DFT results

Crystal & Symmetry & Case & Method & Remark & Result & measured \\
\hline
monoclinic W₂BaLi₂O₈ & C2/c, #15 & wavelength: 589 & HSE06 & - & HSE06 refractive index at 589 nm 1.76; birefringence at 589 nm from the HSE06 band structure 0.047 & - \\
K8Bi3Ta5O24 & R3m & - & HSE06 & - & net spin moment 0.00 μB/atom & - \\
hexagonal Ni₂SrGe & P6₃/mmc, #194 & - & r2SCAN & - & current spin polarization P (majority minus minority) 0.00 %; smallest principal plasma frequency 1.55 eV; maximum directional plasma frequency ωp,max 6.33 eV; electron mean free path–resistivity product λρ_0 11.2 10⁻¹⁶ Ω m²; ρλ figure of merit along the optimum axis 7.8 10⁻¹⁶ Ω m²; (ρλ)_max (worst axis) 98.2 10⁻¹⁶ Ω m² & - \\
hexagonal Mn₂LiTe₃ & P6₃22, #182 & - & r2SCAN & - & modulus of rigidity 18 GPa; Young's modulus of elasticity 49 GPa & - \\
trigonal Bi₃Pb & P-3m1, #164 & - & r2SCAN+rVV10 & - & theoretical bandgap energy 0.00 eV & - \\
hexagonal SnGeTe₂ & P6₃mc, #186 & - & r2SCAN & - & volume 32.7 Å³/atom & - \\
NaLi4F5 & Immm & - & r2SCAN & - & net spin moment 0.00 μB/atom & - \\
tetragonal LiBTe₂ & I-42d, #122 & - & r2SCAN+rVV10 & - & mass density 4.89 g/cc; formation energy ΔEcp relative to the most competing phases 176 meV per atom; cohesive energy 3.50 eV atom⁻¹ & - \\
trigonal Mg₂Sb₂Te₅ & P-3m1, #164 & - & r2SCAN & - & mass density 5.55 g/cc; formation energy ΔEcp relative to the most competing phases 33 meV per atom; cohesive energy 2.72 eV atom⁻¹ & - \\
monoclinic Au₂FeCoO₄ & P2/m, #10 & temperature: 300 & HSE06 & without scattering by spins & largest eigenvalue of the κl tensor at 300 K (HSE06 + BTE) 29.75 W m⁻¹ K⁻¹; isotopically pure mean κL at 300 K (HSE06, BTE) 24.59 W m⁻¹ K⁻¹; phonon thermal conductivity along a at 300 K from the BTE with HSE06 force constants 18.49 W m⁻¹ K⁻¹; κ_lat along the b axis at 300 K from the phonon Boltzmann equation in HSE06 25.39 W m⁻¹ K⁻¹; κL along c at 300 K (HSE06, phonon BTE) 28.76 W m⁻¹ K⁻¹ & - \\
NaAl(CN2)2 & Pnma & - & PBE0 & - & DFT-PBE0 energy gap Eg 6.25 eV & - \\
cubic GaIrTaLi & F-43m, #216 & - & HSE06 & - & theoretical Eg^dir 2.10 eV; theoretical band gap with SOC 1.39 eV; mass density 13.12 g/cc; formation energy ΔEcp relative to the most competing phases -134 meV per atom & - \\
triclinic VSnGaO₅ & P-1, #2 & - & r2SCAN+U & - & net spin moment 0.00 μB/atom & - \\
CsSrI3 & Cmcm & - & r2SCAN & - & volume 48.5 Å³/atom & - \\
tetragonal V₆BiLuLa₄O₂₄ & I-4m2, #119 & - & HSE06 & - & theoretical bandgap energy 4.50 eV & - \\
rhombohedral Sc₂AsS & R-3m, #166 & spin-orbit: if heavy & anisotropic Eliashberg theory in r2SCAN & - & anisotropic Migdal–Eliashberg critical temperature Tc (r²SCAN, SOC-corrected where applicable) 0.0 K & - \\
triclinic WAlO₄ & P-1, #2 & - & r2SCAN+U & - & volume 9.8 Å³/atom & WAlO4 (C2/m): volume 9.78 Å³/atom (diffraction) \\
trigonal SiSe₂O₆ & P-3, #147 & - & r2SCAN & - & volume 13.3 Å³/atom & - \\
cubic Cd₃MgTe₄ & P-43m, #215 & - & a model fitted to full electron-phonon transport (PBEsol, on bands fitted to HSE06's, with spin-orbit coupling) & - & highest direction-averaged hole power factor (PF), modeled by a fit to full matrix elements 12 μW/(cm K²) & - \\
orthorhombic CoScSi₃ & Cmmm, #65 & - & r2SCAN & - & E_f -0.57 eV atom⁻¹ & - \\
Hg3Te2I2 & I213 & (110) surface & r2SCAN+rVV10 & - & E_surf 0.27 J/m2 & - \\
tetragonal PdNiFe₂ & P4/mmm, #123 & - & r2SCAN & - & mass density 9.22 g/cc; formation energy ΔEcp relative to the most competing phases 28 meV per atom; cohesive energy 4.61 eV atom⁻¹; electronic density of states at the Fermi level N(EF) 0.62 per eV per atom & - \\
orthorhombic ScGdS₃ & Pnma, #62 & - & Meep, on r2SCAN with the gap of HSE06 & - & 193 nm extinction ratio as a wire-grid polarizer 31.7 dB; transmittance of the wire-grid polariser at a wavelength of 193 nm 26 % & - \\
(001) orthorhombic Nd₃GeS₂ surface & Immm, #71 & - & r2SCAN & - & E_surf 0.94 J/m2 & - \\